formula  space group  system  theory  result  measured
Sr3GaN3  P63/m  -  hybrid DFT (HSE06)  formation energy -0.61 eV/atom  -
monoclinic samarium(III) phosphate  -  -  DFT (r2SCAN)  volume 11.9 Å³/atom  volume 11.85 Å³/atom (diffraction)
tetragonal technetium silicide (Tc₃Si)  P4/mmm  -  DFT (r2SCAN)  volume 13.5 Å³/atom  -
rhombohedral samarium neptunium oxide (Sm₆NpO₁₂)  R3̄  (213̄1) face  DFT (r2SCAN)  surface energy 1.08 J/m2  -
monoclinic magnesium cadmium oxide (MgCd₇O₈)  Cm  -  HSEsol  formation energy -1.25 eV/atom  -
monoclinic Sc-Hf-Co-Ir compound Sc₁₆HfCo₂₄Ir₇  C2/m  -  DFT (r2SCAN)  largest atomic moment 1.62 μB; magnetisation 0.00 T; size of the spin polarisation at Fermi level 0.00 %; lead of parallel spins over the best other order -11 meV per magnetic atom  -
Ba2PtCu  R3m  -  RPA on RPBE's orbitals, for r2SCAN+rVV10's lowest face  surface energy by the RPA 0.25 J/m²  -
orthorhombic yttrium silicide (Y₅Si₄)  Pnma  -  DFT (r2SCAN)  bulk modulus 78 GPa  -